Compound & Symmetry & System & Functional & Remark & Result & expt. \\
\hline
bcc W & - & under biaxial strain of -4.5% in the (001) plane & PET-OMat-S (machine-learned potential) & - & total energy per atom referenced to zero strain 114.0 meV atom⁻¹; average in-plane stress (σ$_{xx}$ + σ$_{yy}$)/2 (tensile > 0) -25.02 GPa & - \\
C1 Ge3 & P2/m & under biaxial strain of +1.2% in the (001) plane & DFT (r2SCAN) & - & a 6.082 angstrom; lattice parameter b 3.660 angstrom; lattice parameter c 6.409 angstrom; density 5.353 g/cm^3; average distance from each atom to its closest neighbor 2.029 angstrom; shortest C–neighbor distance in the first coordination shell 1.508 angstrom & - \\
Al1 Ga2 In1 O6 & R3 & - & revPBE+D3(BJ) & doubtful & orientationally averaged effective hole mass (harmonic average) 1.568 m_0 & - \\
wolframite NiWO$_4$ & - & under uniaxial strain of +2% in the [100] direction & BLYP & not the ground state & maximum atom-resolved spin moment 1.563 Bohr magnetons & NiWO4 (P2/c): ordered moment = 2.25 μB (for Ni, by neutron diffraction, on a single crystal) \\
wurtzite ZnO & - & - & DFT (PBEsol) & - & softest optical mode frequency at q = 0 (negative if unstable) 94.85 cm^-1 & - \\
Ag2 Ga1 Li1 & Fm$\bar{3}$m & fixed LiAg$_2$Al cell & PBE+D3 & - & N(E) within ~0.2 eV of E$_F$ 0.263 states/eV per atom; average electron speed at the Fermi level 12.46 10⁵ m/s & - \\
Gd1 Ni7 P4 Pr1 & Pmn2$_1$ & - & PBE+U & - & cell volume per atom 13.8 A^3/atom & - \\
Au1 Ga1 Se1 Te1 & P3m1 & - & PBE+D3(BJ) & - & density 7.115 g/cm^3; average distance from each atom to its closest neighbor 2.543 angstrom; a 4.097 angstrom; lattice parameter c 15.20 angstrom; average distance from the Au site to its 4 nearest neighbors 2.592 angstrom & - \\
delta-WN & P-6m2 & +3.6% uniaxial strain along [1-100] & DFT (r2SCAN) & doubtful & total energy per atom referenced to zero strain 21.91 meV atom⁻¹ & - \\
CuAsTe & Pnma & - & DFT-LDA & - & heat of formation 0.00 eV atom⁻¹ & - \\
Ge2 Se1 Sn2 Te3 & Cm & under uniaxial strain of -1.6% in the [001] direction & HSE06@PBE & doubtful: the k-points may have missed a band edge, or a crossing of bands & calculated band gap E$_g$ 0.67 eV & - \\
Al2 C3 Hf5 & R$\bar{3}$m & at 4 GPa & PET-OMAD-S (machine-learned potential) & - & cell volume per atom 15.1 A^3/atom & - \\
Mn1 Se2 Zn1 & C2/m & under biaxial strain of +1% in the (001) plane & PET-OMat-S (machine-learned potential) & - & total energy per atom referenced to zero strain 1.436 meV atom⁻¹; average in-plane stress (σ$_{xx}$ + σ$_{yy}$)/2 (tensile > 0) 1.135 GPa & - \\
Sn & I4/mmm & - & DFT (PBE) & - & softest optical mode frequency at q = 0 (negative if unstable) 37.81 cm^-1 & - \\
CsK2CrO3 & Cmcm & - & DFT (r2SCAN) & - & maximum atom-resolved spin moment 2.670 Bohr magnetons & - \\
K4GaTaCl12 & R-3m & - & DFT (PBE) & - & cell volume per atom 29.2 A^3/atom & - \\